Computed values

cubic spinel Ga$_2$O$_4$Zn, at 1.5 GPa / PET-MAD-S 1.6 (machine-learned potential) / mean κ$_{lat}$ (T = 300 K): 22.48 W/(m·K) / lattice thermal conductivity (κ$_{xx}$ + κ$_{yy}$ + κ$_{zz}$)/3 at 300 K with one isotope per element: 22.90 W/(m·K); vs measured: Ga2O4Zn (Fd-3m) at ambient pressure: thermal conductivity 22.9 W/(m K) (single crystal, 295 K, 2-omega method)
CdHgTe2 (P-4m2), 3 + 3 superlattice / PET-MAD-S 1.6 (machine-learned potential) / mean κ$_{lat}$ (T = 300 K): 1.250 W/(m·K) / lattice contribution to the thermal conductivity normal to the c axis at 300 K: 1.265 W/(m·K) / c-axis lattice thermal conductivity at 300 K: 1.221 W/(m·K) / lattice thermal conductivity (κ$_{xx}$ + κ$_{yy}$ + κ$_{zz}$)/3 at 300 K with one isotope per element: 1.255 W/(m·K)
K3TeF (Pm-3m) / PET-OMAD-S+D3(BJ) (machine-learned potential) / mean κ$_{lat}$ (T = 300 K): 1.264 W/(m·K) / lattice thermal conductivity (κ$_{xx}$ + κ$_{yy}$ + κ$_{zz}$)/3 at 300 K with one isotope per element: 1.271 W/(m·K)
Mg$_5$O$_6$Zn (P$\bar{3}$m1), +2.25% biaxial strain in the (0001) plane / PET-OMat-S (machine-learned potential) / mean κ$_{lat}$ (T = 300 K): 8.012 W/(m·K) / lattice contribution to the thermal conductivity normal to the c axis at 300 K: 9.237 W/(m·K) / c-axis lattice thermal conductivity at 300 K: 5.563 W/(m·K) / lattice thermal conductivity (κ$_{xx}$ + κ$_{yy}$ + κ$_{zz}$)/3 at 300 K with one isotope per element: 8.220 W/(m·K)
In4PAs3 (Amm2) / PET-OMat-S (machine-learned potential) / mean κ$_{lat}$ (T = 300 K): 21.99 W/(m·K) / lattice thermal conductivity (κ$_{xx}$ + κ$_{yy}$ + κ$_{zz}$)/3 at 300 K with one isotope per element: 22.03 W/(m·K)
As$_2$CaZn$_2$ (P$\bar{3}$m1) / PET-OMAD-S (machine-learned potential) / mean κ$_{lat}$ (T = 300 K): 4.040 W/(m·K) / lattice contribution to the thermal conductivity normal to the c axis at 300 K: 4.511 W/(m·K) / c-axis lattice thermal conductivity at 300 K: 3.099 W/(m·K) / lattice thermal conductivity (κ$_{xx}$ + κ$_{yy}$ + κ$_{zz}$)/3 at 300 K with one isotope per element: 4.076 W/(m·K)
MgCN2 (R-3m), +1% uniaxial strain along [0001] / DFT-r2SCAN (remark: doubtful) / mean κ$_{lat}$ (T = 300 K): 27.10 W/(m·K) / c-axis lattice thermal conductivity at 300 K: 31.19 W/(m·K)
BaO$_4$Y$_2$ (Fd$\bar{3}$m), +1.5% biaxial strain in the (110) plane / PET-OMAD-S (machine-learned potential) / mean κ$_{lat}$ (T = 300 K): 6.310 W/(m·K) / lattice thermal conductivity (κ$_{xx}$ + κ$_{yy}$ + κ$_{zz}$)/3 at 300 K with one isotope per element: 6.322 W/(m·K); vs measured: unstrained BaO4Y2 (Pnma): thermal conductivity 3.9 W/(m K) (polycrystal, 88% dense, 298 K, laser flash with Neumann-Kopp heat capacity)